Calculated properties

Q: What does CHGNet 0.3.0 (machine-learned potential) give for a two-dimensional structure of NbWS₂Se₂ (isotropic in-plane strain of +1.5%)?
A: The E_strain is 4.101 meV atom⁻¹ and the mean in-plane 2D stress (positive = tensile) is 1.391 N/m.

Task: estimate the r²SCAN+rVV10 result for zinc blende SnS.
Answer: formation energy per atom -0.12 eV per atom
As measured, SnS (Pnma) has a formation enthalpy of -100 kJ/mol, or -0.52 eV per atom.

Task: estimate the Buckingham (force field) result for anatase TiO2 in I41/amd (+3% biaxial strain in the (001) plane, other dimensions held) (remark: without LO-TO splitting).
Answer: top zone-centre optical mode 699 cm⁻¹
In experiments on unstrained TiO2 (anatase, I41/amd), the highest zone-centre phonon is 639 cm⁻¹ (powder, Raman).

Q: What does MACE-MPA-0 (machine-learned potential) give for K3Sb2Cl9 in P321 (+3% biaxial strain in the (0001) plane)?
A: The E_strain is 2.645 meV atom⁻¹ and the average in-plane stress (tensile positive) is 0.398 GPa.

Task: estimate the r²SCAN result for TaNbAs₂ in Imm2, #44.
Answer: a 3.441 Å, unit-cell edge length b 3.458 Å, lattice constant c 11.75 Å, mass per unit volume 10.06 g cm⁻³, avg. NN distance rNN 2.617 Å and shortest bond length from As to its first coordination sphere 2.616 Å

Task: estimate the PBE result for AlIn₂N₃ in P-3m1, #164.
Answer: mass per unit volume 7.193 g cm⁻³, avg. NN distance rNN 2.222 Å, a 3.179 Å, lattice constant c 7.877 Å and average distance from the In site to its 6 nearest neighbors 2.320 Å

Task: estimate the PBEsol result for InGaBi2 in P-4m2.
Answer: mean atomic volume 34.6 Å³ per atom

Q: What does LDA give for Os₂P₂NF in Pc, #7 (remark: doubtful: the gap is so narrow that the bands may be inverted)?
A: The hole effective mass (harmonic mean over directions) is 0.636 mₑ.

Q: What does LDA give for B2 CoAl in Pm-3m, #221?
A: The mean atomic volume is 10.9 Å³ per atom.

Q: What does PET-OMAD-S (machine-learned potential) give for Ni₂PAs in P-6m2, #187?
A: The lowest Γ-point phonon frequency excluding acoustic modes (imaginary reported as negative) is 131.3 cm⁻¹.

Q: What does PBE give for a sheet of GeTe?
A: The E_vac − E_CBM is 3.38 eV.

Task: estimate the PBE result for TiPtSi in Pnma, #62 (biaxially strained by +0.8% in the (001) plane).
Answer: mean atomic volume 15.1 Å³ per atom